Compound  Symmetry  System  Functional  Remark  Result  experiment
GeSiSn  P3m1  -  PET-MAD-S 1.6 (machine-learned potential)  -  E_form 0.10 eV atom⁻¹  -
cubic perovskite strontium zirconium trioxide  -  -  LDA  -  Poisson's ratio (Voigt–Reuss–Hill average) 0.261; isotropic aggregate VP 7.582 km s⁻¹; polycrystalline transverse sound velocity 4.313 km s⁻¹; ΘD (elastic) 596.1 K  SrZrO3 (Pnma): Poisson's ratio 0.25
SnGeSi4O12  C2  -0.8% biaxial strain in the (001) plane  PBEsol  -  length of lattice vector a 8.809 Å; unit-cell edge length b 4.864 Å; cell length c 11.27 Å; crystal density 3.410 g cm⁻³; mean nearest-neighbour (NN) spacing 1.651 Å; smallest first-neighbour distance of germanium 1.741 Å  -
CN2NbTa2  Pm  +2.25% strain along [010], no Poisson relaxation  MACE-MPA-0 (machine-learned potential)  -  strain energy 9.421 meV/atom; uniaxial stress σ (positive in tension) 11.29 GPa  -
nickel trialuminide  Imm2  -  PBE  -  crystal density 3.951 g cm⁻³; mean nearest-neighbour (NN) spacing 2.473 Å; length of lattice vector a 3.056 Å; unit-cell edge length b 8.098 Å; cell length c 4.744 Å; average distance from the Ni site to its 12 nearest neighbors 2.743 Å  NiAl3 (Pnma): density 4 g/cm³
Ag3In3SbSn  Pm  biaxially strained by +2.4% in the (010) plane  r2SCAN  -  average volume per atom 24.2 Å3/atom  -
AuSbPBr  P3m1  at 2 GPa  PBE  -  electronic density of states near the Fermi level (within about 0.4 eV) 0.423 states/eV per atom  -
NbSi4Ti  Amm2  -  PET-OMat-S (machine-learned potential)  without LO-TO splitting  highest optical phonon frequency at Γ 437 1/cm  -
Ga3O6Sc  Cm  biaxially strained by +3% in the (001) plane  GFN1-xTB (tight binding)  -  strain energy 13.48 meV/atom; mean biaxial stress (tension positive) 6.712 GPa  -
O6SnSr2Zr  P4/mmm  at p = 3 GPa  PBE  -  average volume per atom 14.0 Å3/atom  -
Ba2CrMnO6  P4/mmm  -  PBEsol  not the ground state  electronic density of states near the Fermi level (within about 0.2 eV) 0.421 states/eV per atom; spin polarization near the Fermi level 91.56 %; Hill shear modulus 105.6 GPa; E_VRH 263.6 GPa; second-order elastic constant C11 277.4 GPa; second-order elastic constant C12 124.2 GPa  -
Pb2GeSi  R3m  -  MACE-MPA-0 (machine-learned potential)  -  Hill shear modulus 6.86 GPa; E_VRH 19.48 GPa; second-order elastic constant C11 58.90 GPa; second-order elastic constant C12 29.58 GPa; second-order elastic constant C13 31.86 GPa; second-order elastic constant C33 64.70 GPa  -
GeSi3  Pmn21  +1.5% biaxial strain in the (001) plane, other dimensions held  GFN1-xTB (tight binding)  -  theoretical smallest direct gap 0.400 eV  -
CuNi2Sn  Amm2  at p = 1.5 GPa  PBE  -  length of lattice vector a 4.282 Å; unit-cell edge length b 5.339 Å; cell length c 9.318 Å; crystal density 9.342 g cm⁻³; mean nearest-neighbour (NN) spacing 2.570 Å; smallest first-neighbour distance of copper 2.478 Å  -
O6PbSrTi2  P4/mmm  biaxially strained by +2.25% in the (001) plane  PBE  doubtful  hole eff. mass (directional harmonic avg.) 1.696 m_e  -
B1 iron monoxide  -  biaxially strained by -1% in the (001) plane  PBEsol  -  crystal density 6.282 g cm⁻³; mean nearest-neighbour (NN) spacing 2.103 Å; smallest first-neighbour distance of oxygen 2.103 Å; distance from O to its farthest first-shell neighbor 2.147 Å; εzz (z normal to the (001) plane) 1.045 %  unstrained FeO (cubic, Fm-3m): density 5700 kg/m³ (298 K)
hcp germanium  P6_3/mmc  -  LDA  -  average volume per atom 18.2 Å3/atom  Ge (Fd-3m): volume 22.63 Å³/atom (298 K, diffraction)
Bi2FeO6Sc  R3  shear strain of +4.5% between the [11-20] and [0001] directions  PET-OMat-S (machine-learned potential)  not the ground state  strain energy 3.795 meV/atom; σ_shear 1.998 GPa  -
ZrTiS4  P-3m1  +1.2% biaxial strain in the (0001) plane  MACE-MPA-0+D3(BJ) (machine-learned potential)  -  strain energy 3.066 meV/atom; mean biaxial stress (tension positive) 1.937 GPa  -
Sc2InGaO6  P1  P1 order with 57% unlike pairs  PBE  -  CBM effective mass 0.40 m_e  -
AuBS2  I-42d  -  PET-OMAD-S (machine-learned potential)  -  second-order elastic constant C11 20.54 GPa; second-order elastic constant C12 260.2 GPa; second-order elastic constant C13 87.80 GPa; second-order elastic constant C33 149.6 GPa; second-order elastic constant C44 -14.80 GPa  -
Ga2In2SSe3  P3m1  biaxially strained by +2% in the (0001) plane  PBE+D3(BJ)  -  average volume per atom 26.7 Å3/atom  -
Li4O10Si2TiZr  P4mm  biaxially strained by +1.2% in the (001) plane  PET-OMat-S (machine-learned potential)  -  strain energy 1.795 meV/atom; mean biaxial stress (tension positive) 2.197 GPa  -
GeSi5N8  R-3m  -  PBEsol  without LO-TO splitting  highest optical phonon frequency at Γ 927 1/cm  -
CoFe  R-3m  -  PBE  -  electronic density of states near the Fermi level (within about 0.2 eV) 1.087 states/eV per atom; mean Fermi speed 2.943 10⁵ m/s; spin polarization near the Fermi level -51.59 %; maximum spin magnetic moment on a single atom 2.439 μ_B  CoFe (CuZn type, Pm-3m): ordered moment 3 μB (for Fe, ordered state)
AgBrClLi  P4/mmm  biaxially strained by -1.2% in the (100) plane  PBE0@PBE  -  theoretical band gap 3.18 eV  -
wurtzite cadmium(II) telluride  -  -3% biaxial (0001) strain at constant perpendicular cell length  PBE  -  mean nearest-neighbour (NN) spacing 2.807 Å; smallest first-neighbour distance of tellurium 2.807 Å; distance from Te to its farthest first-shell neighbor 2.821 Å  -
cubic strontium titanium trioxide  -  -  r2SCAN0  -  theoretical band gap 4.38 eV  band gap 3.2 eV (powder, photoelectrochemical photocurrent spectrum)
thallium gallium ditelluride  R-3m  -  PW91  -  theoretical band gap 0.00 eV  TlGaTe2 (I4/mcm): band gap 0.84 eV (thermal gap from electrical transport)
B4Ta3V  Pm  -  PET-OMat-S (machine-learned potential)  -  average volume per atom 10.9 Å3/atom  -
FeNi  Pm-3m  at p = 7.5 GPa  SCAN  -  average volume per atom 10.9 Å3/atom  FeNi (P4/mmm) at ambient pressure: volume 11.49 Å³/atom (diffraction)
As2GaIn2N  Imm2  biaxially strained by +1.6% in the (010) plane  PBE  -  electronic density of states near the Fermi level (within about 0.2 eV) 0.104 states/eV per atom; strain energy 4.040 meV/atom; mean biaxial stress (tension positive) 1.838 GPa  -